Calculated properties

| compound | space group | case | functional | remark | result | observed |
|---|---|---|---|---|---|---|
| InCu | P63/mmc | - | HSE06 | - | volume 19.2 Å³ per atom | - |
| SiP | R-3m | - | LDA | - | volume 19.5 Å³ per atom | SiP (Cmc21): volume 20.64 Å³/atom (293 K, diffraction) |
| Ta2AlCo5 | C222 | +1.2% uniaxial strain along [100] | r2SCAN | - | lattice constant a 5.214 Å; lattice constant b 7.473 Å; lattice constant c 5.216 Å; density 11.17 g/cm³; mean distance to the nearest neighbour 2.525 Å; shortest distance from Al to its first shell of neighbours 2.535 Å | - |
| nickel gold telluride NiAuTe | P4/nmm | - | r2SCAN+rVV10 | - | volume 18.2 Å³ per atom | - |
| intermetallic Pt₂PdZn₄ | I4/mmm | - | PBEsol | - | lowest optical phonon at the zone centre (negative if imaginary) 30.87 cm⁻¹ | - |
| LiSr₂NS | P4/mmm | - | r2SCAN-L | - | hole mass (harmonic mean over directions) 0.795 m_e | - |
| rutile MgF₂ | - | under +1.5% shear between [001] and [110] | PET-MAD-S 1.6 (machine-learned potential) | - | energy relative to the unstrained cell 0.453 meV/atom; shear stress 0.895 GPa | - |
| intermetallic La₂Au₃Cu | Pmm2 | - | EV93 | - | theoretical band gap 0.00 eV | - |
| Hf2Nb7 | C2/m | - | r2SCAN+D3(BJ) | - | volume 18.5 Å³ per atom | - |
| intermetallic RuNiZn₂ | P4/mmm | same cell size and shape as FeNiZn₂ | r2SCAN+rVV10 | - | density of states within about 0.2 eV of the Fermi level 0.805 states/eV per atom; mean Fermi velocity 3.869 10⁵ m/s | - |
| intermetallic TaCu₂ | Immm | - | HSE06 | - | volume 13.9 Å³ per atom | - |
| lithium telluride Li₃Te | Pm-3m | same cell size and shape as Ag₃Te | r2SCAN | doubtful | mean Fermi velocity 7.437 10⁵ m/s | - |
| Cu₂SiSe₃ | Imm2 | - | PET-OMat-S (machine-learned potential) | - | bulk modulus 64 GPa | - |
| intermetallic PdNi₂Zn | P4/mmm | - | HSE06 | without LO-TO splitting | top optical phonon 230 cm⁻¹ | - |
| intermetallic WRh₄ | I4/mmm | - | r2SCAN | - | energy of formation -0.08 eV per atom | - |
| intermetallic Zr₂TiNb₆ | Fmmm | - | PBEsol | - | lowest optical phonon at the zone centre (negative if imaginary) 97.89 cm⁻¹ | - |
| CdSnO3 | R3c | - | r2SCAN+D3(BJ) | - | theoretical band gap 1.57 eV | CdSnO3 (Pnma): optical gap 3.0 eV (at an unstated temperature) |
| Si5GeSn4 | I-4m2 | - | PBEsol+D3(BJ) | - | bulk modulus 68 GPa | - |
| potassium platinum sulfide K₂PtS₂ | Cmc2₁ | under an applied pressure of 3 GPa | MACE-MPA-0 (machine-learned potential) | - | volume 23.7 Å³ per atom | K2PtS2 (Immm) at ambient pressure: volume 23.82 Å³/atom (diffraction) |
| Sr₂Ru₄Ge₂AsP | Amm2 | +2% biaxial (100) strain at constant perpendicular cell length | MACE-MPA-0 (machine-learned potential) | - | lowest optical phonon at the zone centre (negative if imaginary) 81.23 cm⁻¹ | - |
| barium yttrium nickel silicide BaYNi₂Si₂ | P4mm | - | HSE06 | doubtful: it relaxed to a cell whose proportions differ from the given one's by over 8% | elastic constant C33 15.41 GPa; elastic constant C44 23.60 GPa; Poisson's ratio (Hill average) 0.210; longitudinal speed of sound in a polycrystal 3.350 km/s; transverse speed of sound in a polycrystal 2.029 km/s; elastic Debye temperature 238.2 K | - |
| AgHg2InSe2S2 | Cm | - | HSE06 | - | volume 27.1 Å³ per atom | - |
| TaPd6Sn | P4/mmm | - | PBEsol | - | bulk modulus 200 GPa | - |
| BSe | P6₃mc | - | HSE06 | doubtful: it includes the strain energy of another functional's geometry | energy of formation 0.77 eV per atom | - |
| V4ZnCuC2 | P-6m2 | - | SCAN | - | theoretical band gap 0.00 eV | - |
| La₈Se₃S₉ | Pm | - | HSE06 | - | volume 25.7 Å³ per atom | - |
| cadmium tin sulfide CdSnS₃ | R-3 | - | r2SCAN+D3(BJ) | - | lowest optical phonon at the zone centre (negative if imaginary) 46.95 cm⁻¹ | - |
| Al3PAsSb | C222 | - | PET-OMat-S (machine-learned potential) | - | bulk modulus 64 GPa | - |
| SrTiPt2Sn | I-4m2 | - | PET-MAD-S 1.6 (machine-learned potential) | - | energy of formation -0.88 eV per atom | - |
| magnesium lutetium niobium oxide Mg₂LuNbO₆ | R3 | - | optB86b-vdW | doubtful: it includes the strain energy of another functional's geometry | energy of formation -3.11 eV per atom | - |
| HgAsP | R3m | - | PBEsol | - | lattice constant a 3.396 Å; density 7.112 g/cm³; mean distance to the nearest neighbour 2.713 Å | - |
| intermetallic CaAlIn | I4/mmm | - | HSE06 | doubtful: it includes the strain energy of another functional's geometry | energy of formation -0.28 eV per atom | - |